Pt3Co3Ni4 (space group P3m1)
functional: MACE-MPA-0 (machine-learned potential)
frequency of the lowest Γ-point optical mode (negative values denote imaginary frequencies): 21.98 cm⁻¹

SrCoGaO6 (space group P312, no. 149)
functional: r2SCAN
maximum local spin moment: 1.388 μ_B

Hf3Cr2In3 (space group Immm, no. 71)
functional: PBEsol
remark: not the ground state
compression modulus: 111 GPa

CuGa2PSe2 (space group I-4m2, no. 119)
functional: HSE12s
onset energy of strong light absorption (abs. coeff. 10/μm): 2.609 eV
power reflection coefficient at 589 nm: 26.54 %
refractive index n (λ = 589 nm): 3.109
optical extinction coefficient at a wavelength of 589 nm: 0.209
refractive index n (λ = 193 nm): 2.898
optical extinction coefficient at a wavelength of 193 nm: 2.024

In2Al2NAs3 (space group P3m1, no. 156)
functional: v2-sregTM
electronic DOS in a window of about ±0.2 eV centered on the Fermi energy: 0.092 states/eV per atom

silver indium selenide (space group Pmn21, no. 31)
functional: r2SCAN
volume: 28.4 Å³ per atom
experiment: AgInSe2 (I-42d): volume 27.00 Å³/atom (diffraction)

Cr2TaNbC4 (space group R3m), R3m order with 20% unlike pairs
functional: r2SCAN
volume: 10.1 Å³ per atom

MgHg3Se4 (space group C2/m)
functional: HSE06
volume: 24.7 Å³ per atom